DFT results

At the HSE level, Ni substituting for Si in BaSi2 (P4332) (1 in 16) (remark: doubtful: a missing or small moment may come from starting with too little spin, or none) shows a theoretical energy gap between occupied and unoccupied states of 0.000 eV. At the GGA-PBEsol level, an As substitutional on O (As<sub>O</sub>) (next to 2 Ca and 4 Sr) in CaO<sub>4</sub>Sr<sub>3</sub> (Pm-3m, #221) (1 in every 16 substituted) shows a net spin magnetisation per cell of 1 μB and a maximum atom-resolved spin moment of 0.484 μB. According to r2SCAN+SOC, LaMg<sub>2</sub>Pd (Cmcm, #63) has a density of electronic states g(E) within roughly 0.2 eV on either side of the Fermi level of 0.540 states/eV per atom. According to r²SCAN, a (110)-oriented surface of AlAs<sub>3</sub>In<sub>2</sub> (C222<sub>1</sub>, #20) (d<sub>slab</sub> = 16.9 Å) (remark: doubtful: it includes the strain energy of another functional's geometry) has a surface energy σ of 0.9 J m-2. According to BEEF-vdW, the (100) surface of CaAg2GeS4 (I222) (10.2 Å film) has a conduction band minimum below the vacuum level of 4.7 eV. At the GGA-PBEsol level, Cu<sub>6</sub>NiZn (P4/mmm, #123) shows an enthalpy of formation of 0.0 eV per atom. According to r2SCAN+rVV10, an In substitutional on Mo (In<sub>Mo</sub>) in scheelite-type barium molybdate (1 in every 4 substituted) (remark: doubtful: the cell's symmetry or starting geometry may have kept it from a lower structure) has a theoretical energy gap between occupied and unoccupied states of 0.000 eV. At the GGA-PBEsol level, lithium metathioborate (LiBS<sub>2</sub>) (I-42d, #122) shows a Debye temperature derived from elastic moduli of 543.6 K. According to r²SCAN, a Cu substitutional on Pd (Cu<sub>Pd</sub>) (site 2 of 3) in As<sub>3</sub>Ba<sub>2</sub>BiPd<sub>4</sub> (C222, #21) (1 in every 12 substituted) has a density of electronic states g(E) within roughly 0.4 eV on either side of the Fermi level of 0.500 states/eV per atom. At the r²SCAN level, SrPdZn (Pnma) shows an enthalpy of formation of -0.6 eV per atom. At the HSE level, AlPd<sub>3</sub> (Pm-3m, #221) shows a theoretical VBM–CBM gap of 0.0 eV. According to GGA-PBEsol, a (100)-oriented surface of BiLa<sub>2</sub>N (P4/nmm, #129) (d<sub>slab</sub> = 9.5 Å) has a surface energy σ of 0.8 J m-2. At the GGA-PBEsol level, L12 Fe<sub>3</sub>Ge shows a mean atomic volume of 11 Å³/atom. When Fe3Ge (P63/mmc) is measured, the volume is 12.21 Å³/atom (diffraction). At the GGA-PBEsol level, the neutral H interstitial (H<sub>i</sub>) in C<sub>3</sub>Hf<sub>4</sub>Sb (P6<sub>3</sub>/mmc, #194) (48-atom simulation cell, with respect to the elemental phases) shows an energy of formation of 0.6 eV. At the r²SCAN level, a (101)-oriented surface of In<sub>3</sub>Zn<sub>2</sub> (P4/mbm, #127) (d<sub>slab</sub> = 12.6 Å) shows a mean distance to the closest neighbouring atom of 2.718 Å, a geometric slab thickness excluding atomic radii of 12.09 Å and a shortest interatomic distance of 2.550 Å. At the MS1 level, a (11-20)-oriented surface of Al<sub>2</sub>N<sub>2</sub>Ti<sub>3</sub>V (P3m1, #156) (d<sub>slab</sub> = 7.3 Å) (remark: doubtful: it includes the strain energy of another functional's geometry) shows a surface energy σ of 2.3 J m-2.